formula  space group  case  theory  remark  calculated band gap [eV]  expt.
NaLaTe2  R-3m  -  DD-RSH-CAM  -  2.28  -
CsLi2SbBr6  R-3  -  r²SCAN  -  3.25  -
LaSc2AlN4  R3m  -  EV93  doubtful: the gap is so narrow that the bands may be crossed or inverted  0.07  -
AgRb2AsF6  Fm-3m, no. 225  using the Rb2NaAsF6 cell parameters  GW (G₀W₀@PBE)  -  4.16  -
Rb6Te2SeS  P3, no. 143  -  DD-PBE0  -  3.37  -
Ti4InSiC2  P-6m2  -  HISS  -  0.00  -
KCs3H4O4  P1, no. 1  -  HSE06  -  5.28  -
AlRu3  Fm-3m, no. 225  -  HSE06  -  0.00  -
CsIrTe2  R-3m  +0.75% uniaxial strain along [0001]  DD-r2SCANH  -  1.60  -
HgPd2Zr  Fmmm, no. 69  -  HSE06  -  0.00  -
PtLaSi  I4_1md, no. 109  -  HSEsol  -  0.00  band gap 0 eV (tI12, a metal, no gap)
lanthanum monogermanide  Pnma, no. 62  -  r2SCAN+SOC  -  0.00  band gap 0 eV (a metal, no gap)
Ba2CoI6  C2/m, no. 12  -  M08-SO  -  4.53  -
Cu2AgPS4  Pmn2_1, no. 31  uniaxial ε_[010] = +2.4%, ε⊥ = 0  GW (G₀W₀@HSE06)  -  2.41  -
CaZn3SeTe3  R3m  -  HSE06  -  2.23  -
CdPb3Te4  Pmmm, no. 47  +2% biaxial (001) strain at constant perpendicular cell length  LDA  -  0.00  -
AlTa2C MAX phase  P6_3/mmc, no. 194  (10-10)-plane biaxial strain: +2.4%  PBEsol+SOC  -  0.00  unstrained AlTa2C (211 MAX phase, P63/mmc): band gap 0 eV (a metal, no gap)
hexagonal Mn3Ge  P6_3/mmc, no. 194  -  HSE06  -  0.00  Mn3Ge (phase not stated): band gap 0 eV (a metal, no gap)
TaLuSe4  P2/c, no. 13  -  BEEF-vdW  -  0.61  -
NiCu2SiO4  P2/m, no. 10  uniaxial ε_[001] = +1.6%, ε⊥ = 0  AM05+U  -  1.81  -
SrBa3Ge2Te8  Pm, no. 6  -  PBEsol  -  0.23  -
trichromium silicide  Pm-3n, no. 223  -3.6% biaxial (110) strain at constant perpendicular cell length  HSE06  -  0.00  unstrained Cr3Si (A15, Pm-3n): band gap 0 eV (metallic, no gap)
AlBN2  R3m, no. 160  +3% biaxial (0001) strain at constant perpendicular cell length  HSE06  -  4.48  -
RuMo2Ti  I4/mmm, no. 139  using the TiTa2Ru cell parameters  r²SCAN  -  0.00  -